{"compound": "Tl3Mo2Cl9", "space_group": "R3m", "method": "r2SCAN+U", "formation enthalpy [eV per atom]": -1.27}
{"compound": "CsNaFeO3", "space_group": "Cmcm", "method": "r2SCAN+U", "magnetization M [μB/atom]": 0.00}
{"compound": "layered LiCoO2", "observed": "shear modulus 80 GPa (pulse-echo ultrasound), Young's modulus 191 GPa (nanoindentation)", "method": "r2SCAN+U", "shear modulus [GPa]": 105, "modulus of elasticity [GPa]": 260}
{"compound": "CsPbBiBr6", "space_group": "P2_1", "system": "gap: HSE06, wavelength: 589, thickness: 500", "method": "r2SCAN+rVV10 with independent particles and HSE06's gap, at 589 nm", "index of refraction at λ = 589 nm (if hν is below the direct bandgap)": 2.25, "birefringence at 589 nm (if below the direct band gap)": 0.038}